Simulation summary

Calculations on Hf3Te2S2Br4 (P2/m) (pH: 7) with a Pourbaix diagram (r²SCAN+rVV10, with tabulated energies of ions and oxides) yield a Gibbs free energy relative to the stable Pourbaix phases at 1.23 V and pH 7 of 3.63 eV per atom, a fraction of non-O, non-H atoms dissolved or released as gas at pH 7 and 1.23 V of 73 % and a volume ratio of oxygen-containing solid products to the parent phase at pH 7 and 1.23 V of 0.3.
With a Pourbaix diagram (r²SCAN, with tabulated energies of ions and oxides), we obtain for Ni6Ge2P (P-62m, #189) (pH: 7) a Gibbs free energy relative to the stable Pourbaix phases at 1.23 V and pH 7 of 3.44 eV per atom, a fraction of non-O, non-H atoms dissolved or released as gas at pH 7 and 1.23 V of 100 % and a volume ratio of oxygen-containing solid products to the parent phase at pH 7 and 1.23 V of 0.0.
Calculations on Cs3CuO3 (P6_3/m, #176) (pH: 7) with a Pourbaix diagram (r²SCAN, with tabulated energies of ions and oxides) yield a Gibbs free energy relative to the stable Pourbaix phases at 1.23 V and pH 7 of 0.92 eV per atom, a fraction of non-O, non-H atoms dissolved or released as gas at pH 7 and 1.23 V of 75 % and a volume ratio of oxygen-containing solid products to the parent phase at pH 7 and 1.23 V of 0.1.
Calculations on NaRa2OsO6 (Fm-3m, #225) (pH: 7) with a Pourbaix diagram (r²SCAN, with tabulated energies of ions and oxides) yield a Gibbs free energy relative to the stable Pourbaix phases at 1.23 V and pH 7 of 0.29 eV per atom, a fraction of non-O, non-H atoms dissolved or released as gas at pH 7 and 1.23 V of 100 % and a volume ratio of oxygen-containing solid products to the parent phase at pH 7 and 1.23 V of 0.0.
With a Pourbaix diagram (r²SCAN, with tabulated energies of ions and oxides), we obtain for YNi2Si2 (I4/mmm, #139) (pH: 7) a Gibbs free energy relative to the stable Pourbaix phases at 1.23 V and pH 7 of 5.69 eV per atom, a fraction of non-O, non-H atoms dissolved or released as gas at pH 7 and 1.23 V of 100 % and a volume ratio of oxygen-containing solid products to the parent phase at pH 7 and 1.23 V of 0.0.
With a Pourbaix diagram (r²SCAN, with tabulated energies of ions and oxides), we obtain for BiFeO3 (Cm, #8) (pH: 7) a Gibbs free energy relative to the stable Pourbaix phases at 1.23 V and pH 7 of 0.01 eV per atom, a fraction of non-O, non-H atoms dissolved or released as gas at pH 7 and 1.23 V of 0.0 % and a volume ratio of oxygen-containing solid products to the parent phase at pH 7 and 1.23 V of 1.0.
Calculations on Rb2Ca2O3(O2)5 (Pm, #6) (pH: 7) with a Pourbaix diagram (r²SCAN, with tabulated energies of ions and oxides) yield a Gibbs free energy relative to the stable Pourbaix phases at 1.23 V and pH 7 of 0.44 eV per atom, a fraction of non-O, non-H atoms dissolved or released as gas at pH 7 and 1.23 V of 100 % and a volume ratio of oxygen-containing solid products to the parent phase at pH 7 and 1.23 V of 0.0.
With a Pourbaix diagram (r²SCAN, with tabulated energies of ions and oxides), we obtain for LiIn2SbO6 (P2_1, #4) (pH: 7) a Gibbs free energy relative to the stable Pourbaix phases at 1.23 V and pH 7 of 0.10 eV per atom, a fraction of non-O, non-H atoms dissolved or released as gas at pH 7 and 1.23 V of 25 % and a volume ratio of oxygen-containing solid products to the parent phase at pH 7 and 1.23 V of 1.1.
With a Pourbaix diagram (r²SCAN, with tabulated energies of ions and oxides), we obtain for Ba2CuMoO6 (I4/mmm, #139) (pH: 7) a Gibbs free energy relative to the stable Pourbaix phases at 1.23 V and pH 7 of 0.22 eV per atom, a fraction of non-O, non-H atoms dissolved or released as gas at pH 7 and 1.23 V of 75 % and a volume ratio of oxygen-containing solid products to the parent phase at pH 7 and 1.23 V of 0.2.
Calculations on NaVW2O8 (P2) (pH: 7) with a Pourbaix diagram (r²SCAN+U, with tabulated energies of ions and oxides) yield a Gibbs free energy relative to the stable Pourbaix phases at 1.23 V and pH 7 of 0.22 eV per atom, a fraction of non-O, non-H atoms dissolved or released as gas at pH 7 and 1.23 V of 100 % and a volume ratio of oxygen-containing solid products to the parent phase at pH 7 and 1.23 V of 0.0.
Calculations on LaV2Ru2Ge (Cmcm, #63) (pH: 7) with a Pourbaix diagram (r²SCAN+rVV10, with tabulated energies of ions and oxides) yield a Gibbs free energy relative to the stable Pourbaix phases at 1.23 V and pH 7 of 5.46 eV per atom, a fraction of non-O, non-H atoms dissolved or released as gas at pH 7 and 1.23 V of 33 % and a volume ratio of oxygen-containing solid products to the parent phase at pH 7 and 1.23 V of 1.4.
With a Pourbaix diagram (r²SCAN, with tabulated energies of ions and oxides), we obtain for scheelite-type LuPO4 (pH: 7) a Gibbs free energy relative to the stable Pourbaix phases at 1.23 V and pH 7 of 0.02 eV per atom, a fraction of non-O, non-H atoms dissolved or released as gas at pH 7 and 1.23 V of 100 % and a volume ratio of oxygen-containing solid products to the parent phase at pH 7 and 1.23 V of 0.0.
Calculations on La2NiCoO6 (R-3, #148) (pH: 7) with a Pourbaix diagram (r²SCAN+U, with tabulated energies of ions and oxides) yield a Gibbs free energy relative to the stable Pourbaix phases at 1.23 V and pH 7 of 0.14 eV per atom, a fraction of non-O, non-H atoms dissolved or released as gas at pH 7 and 1.23 V of 75 % and a volume ratio of oxygen-containing solid products to the parent phase at pH 7 and 1.23 V of 0.3.
With a Pourbaix diagram (r²SCAN+U, with tabulated energies of ions and oxides), we obtain for Ag2Ni2TiO5 (Pm, #6) (pH: 7) a Gibbs free energy relative to the stable Pourbaix phases at 1.23 V and pH 7 of 0.13 eV per atom, a fraction of non-O, non-H atoms dissolved or released as gas at pH 7 and 1.23 V of 80 % and a volume ratio of oxygen-containing solid products to the parent phase at pH 7 and 1.23 V of 0.3.
With a Pourbaix diagram (r²SCAN, with tabulated energies of ions and oxides), we obtain for NbBeB (P-6m2, #187) (pH: 7) a Gibbs free energy relative to the stable Pourbaix phases at 1.23 V and pH 7 of 6.59 eV per atom, a fraction of non-O, non-H atoms dissolved or released as gas at pH 7 and 1.23 V of 17 % and a volume ratio of oxygen-containing solid products to the parent phase at pH 7 and 1.23 V of 2.9.
With a Pourbaix diagram (r²SCAN+U, with tabulated energies of ions and oxides), we obtain for Li2Ni3RuO8 (R-3, #148) (pH: 7) a Gibbs free energy relative to the stable Pourbaix phases at 1.23 V and pH 7 of 0.13 eV per atom, a fraction of non-O, non-H atoms dissolved or released as gas at pH 7 and 1.23 V of 75 % and a volume ratio of oxygen-containing solid products to the parent phase at pH 7 and 1.23 V of 0.3.